DFT results

GaAl2P3 (space group Cm) was studied in PBE, where its V/N equals 20.9 Å^3/atom.
CSi (space group P3m1, #156) (+3% equibiaxial strain in (10-10)) was studied in GFN1-xTB (tight binding), where its V/N equals 11.8 Å^3/atom. Experiment gives unstrained CSi (R3m) a volume of 10.33 Å³/atom (diffraction).
Within PBE, NdFeSi (space group P4/nmm) (-3% biaxial strain in the (001) plane) is found to have a V/N of 18.4 Å^3/atom.
Within revPBE, F₄GaNa (space group I-4m2, #119) is found to have a V/N of 15.0 Å^3/atom.
3R-AlCuO₂ was studied in PBE+U, where its V/N equals 10.4 Å^3/atom. Experimentally, AlCuO2 (R-3m) has a volume of 10.04 Å³/atom (diffraction).
Within GFN1-xTB (tight binding), ordered GaP₀.₃₇₅As₀.₆₂₅ (space group P2, #3) (uniaxial [100] strain of -2.25%) is found to have a V/N of 23.1 Å^3/atom.
Within PBE, Ti2Ru3Al3 (space group P-4m2) (+1.6% biaxial strain in the (100) plane) is found to have a V/N of 14.7 Å^3/atom.
Within PET-OMAD-S+D3(BJ) (machine-learned potential), N₂RuZr (space group R-3m, #166) (-1% equibiaxial strain in (0001)) is found to have a V/N of 10.0 Å^3/atom.
Within MACE-MPA-0 (machine-learned potential), orthorhombic-I HfO2 (space group Pbca) is found to have a V/N of 11.7 Å^3/atom. Experiment gives it a volume of 11.04 Å³/atom (diffraction).
CsCl-type BrK was studied in MACE-MPA-0 (machine-learned potential), where its V/N equals 33.2 Å^3/atom. As measured, BrK (Fm-3m) has a volume of 35.94 Å³/atom (diffraction).
Al₄CrLa (space group Pmma, #51) was studied in PBE, where its V/N equals 19.3 Å^3/atom.
Within PBEsol, MoNb2N3 (space group P-3m1) is found to have a V/N of 10.3 Å^3/atom.
Within PET-OMat-S (machine-learned potential), BaCuF₄ (space group Cmc2₁, #36) is found to have a V/N of 15.2 Å^3/atom. Measurements on BaCuF4 (Cmc21) find a volume of 14.46 Å³/atom (diffraction).
ZrGeO4 (space group P-4m2) was studied in PBEsol, where its V/N equals 10.6 Å^3/atom. Experimentally, ZrGeO4 (I41/a) has a volume of 10.41 Å³/atom (diffraction).
NV (space group P6₃mc, #186) (9 GPa) was studied in BLYP, where its V/N equals 10.7 Å^3/atom. Measurements on NV (Fm-3m) at ambient pressure find a volume of 8.79 Å³/atom (diffraction).
Within PBE+U, FeO₇RbTa₂ (space group Pmc2₁, #26) is found to have a V/N of 13.8 Å^3/atom.